## tetragonal indium monosulfide (I4/mcm, tetragonal)
optB86b-vdW results
volume: 24.9 Å³/atom
measured: InS (Pnnm): volume 23.29 Å³/atom (diffraction)

## tetragonal TiTaNb2C4 (P4mm, tetragonal)
r2SCAN meta-GGA results
volume: 11.0 Å³/atom